{"formula": "monoclinic O₇Si₂SrZr", "sg": "C2, no. 5", "case": "-1% (001) biaxial strain", "observed": "unstrained O7Si2SrZr (P21/c): volume 13.28 Å³/atom (295 K, diffraction)", "xc": "GGA-PBEsol", "volume per atom [Å^3/atom]": 12.7}
{"formula": "tetragonal BaCdSr₂", "sg": "I4/mmm, no. 139", "xc": "HSE", "remark": "without LO-TO splitting", "maximum zone-center phonon frequency (no LO-TO splitting) [cm^-1]": 99}
{"formula": "rhombohedral AuF₆Na", "sg": "R3̄m, no. 166", "case": "at 1.5 gigapascals", "xc": "HSE", "lattice constant a [Å]": 7.388, "lattice parameter c [Å]": 6.848, "crystallographic density D_x [g/cm^3]": 5.139, "average nearest-neighbour interatomic distance [Å]": 1.993, "average distance from the Au site to its 6 nearest neighbors [Å]": 1.890}
{"formula": "tetragonal Cr₅S₄", "sg": "I4/m, no. 87", "case": "using the V₅S₄ cell parameters", "xc": "r²SCAN", "remark": "doubtful", "magnetic moment [μB per atom]": 1.19}
{"formula": "rhombohedral ordered Sr₀.₅Ca₀.₅S", "sg": "R3̄m, no. 166", "case": "+1% (101̄0) biaxial strain", "xc": "DD-RSH-CAM", "calculated E_g (direct) [eV]": 4.765}
{"formula": "tetragonal FeI₄Li", "sg": "I4̄, no. 82", "xc": "HISS", "remark": "not the ground state", "C33 [GPa]": 8.63, "C44 [GPa]": 4.16, "maximum site-projected spin moment [μ_B]": 4.015, "Voigt-Reuss-Hill Poisson ratio ν_VRH": 0.230, "isotropic aggregate V_P [km s⁻¹]": 1.395, "polycrystalline shear wave velocity [km s⁻¹]": 0.826}
{"formula": "monoclinic MoSSe", "sg": "Cm, no. 8", "case": "+0.75% (100) biaxial strain", "xc": "r²SCAN+D3(BJ)", "maximum first-shell bond length around selenium [Å]": 2.536, "strain component in the direction normal to (100) [%]": -0.430}
{"formula": "orthorhombic Ca₂NiPdZn", "sg": "Imm2, no. 44", "xc": "r²SCAN", "lattice constant a [Å]": 4.182, "b [Å]": 8.741, "lattice parameter c [Å]": 5.494, "crystallographic density D_x [g/cm^3]": 5.136, "average nearest-neighbour interatomic distance [Å]": 2.684, "minimum first-shell distance around Pd [Å]": 2.602}
{"formula": "NbCu2Al", "sg": "P63/mmc", "xc": "DFT-LDA", "DOS near E_F (about ±0.2 eV) [states/eV per atom]": 0.324}
{"formula": "monoclinic Mn₂S₃Sn₂Te", "sg": "Pm, no. 6", "xc": "GGA-PBEsol", "volume per atom [Å^3/atom]": 24.0}
{"formula": "orthorhombic BaCaGe₂Zn₂", "sg": "Imm2, no. 44", "xc": "DFT-LDA", "DOS near E_F (about ±0.4 eV) [states/eV per atom]": 0.276, "enthalpy of mixing ΔH_mix from the P63/mmc end members BaZnGe and CaZnGe [meV atom⁻¹]": 39.08}
{"formula": "tetragonal O₆ScSr₂Ta", "sg": "I4/m, no. 87", "xc": "r²SCAN", "calculated band gap [eV]": 3.98}
{"formula": "tetragonal BiBr₂LaO₂", "sg": "P4mm, no. 99", "case": "using the LaBiO₂Cl₂ cell parameters", "xc": "r²SCAN", "calculated E_g (direct) [eV]": 2.833}
{"formula": "orthorhombic GePb₅Sn₂", "sg": "Cmm2, no. 35", "case": "ε_biax = +3% in the (001) plane, all other strains zero", "xc": "AM05", "DOS near E_F (about ±0.2 eV) [states/eV per atom]": 0.260, "E(ε) − E(0) [meV atom⁻¹]": 13.92, "⟨σ_∥⟩ (tension positive) [GPa]": 1.857}
{"formula": "trigonal S₃Se₃Ti₂V", "sg": "P3m1, no. 156", "xc": "PBEsol+DMFT", "largest long-lived d-shell local moment in the paramagnetic state [μ_B]": 0.748, "maximum instantaneous local moment of a d shell [μ_B]": 1.969, "quasiparticle mass enhancement": 1.695}
{"formula": "tetragonal strontium disulfide", "sg": "I4/mcm, no. 140", "case": "at 4.5 gigapascals", "observed": "SrS2 (C2/c): highest zone-centre phonon 474 cm⁻¹ (nanostructure, Raman)", "xc": "GGA-PBEsol", "remark": "without LO-TO splitting", "maximum zone-center phonon frequency (no LO-TO splitting) [cm^-1]": 497}